{"compound": "SnGeTe₂", "space_group": "Pmc2₁", "method": "MS2", "DOS within ~0.2 eV of EF [states/eV per atom]": 0.025}
{"compound": "cubic LaFeO3", "space_group": "Pm-3m", "system": "at 2 GPa", "method": "DFT (PBEsol)", "DOS within ~0.2 eV of EF [states/eV per atom]": 0.480, "spin polarisation of the electronic states near the Fermi level [%]": -64.50, "highest spin magnetic moment among all atomic sites [μ_B]": 2.367, "expt.": "LaFeO3 (Pnma) at ambient pressure: ordered moment 4.4 μB (for Fe, 110 K, neutron powder diffraction)"}
{"compound": "K₅AuCS", "space_group": "R3m", "method": "PBE+D3(BJ)", "DOS within ~0.2 eV of EF [states/eV per atom]": 0.848}
{"compound": "MgAuGa", "space_group": "P-62m", "system": "+2% (11-20) biaxial strain", "method": "DFT (r2SCAN)", "DOS within ~0.2 eV of EF [states/eV per atom]": 0.300, "strain energy [meV atom⁻¹]": 6.218, "average in-plane stress (tensile positive) [GPa]": 2.841}
{"compound": "Hf₂Nb₂VC₅", "space_group": "R3m", "method": "DFT (PBEsol)", "DOS within ~0.2 eV of EF [states/eV per atom]": 0.361}
{"compound": "Rb₂K₂PCl", "space_group": "R-3m", "method": "PBE+SOC", "remark": "doubtful", "DOS within ~0.2 eV of EF [states/eV per atom]": 0.183}
{"compound": "Ti₂NbVSi₄", "space_group": "Pmmm", "method": "DFT (PBE)", "DOS within ~0.2 eV of EF [states/eV per atom]": 0.592}
{"compound": "copper(II) sulfide (CuS)", "space_group": "Fm-3m", "method": "DFT (PBE)", "DOS within ~0.2 eV of EF [states/eV per atom]": 0.544, "mean Fermi speed [10⁵ m/s]": 7.390}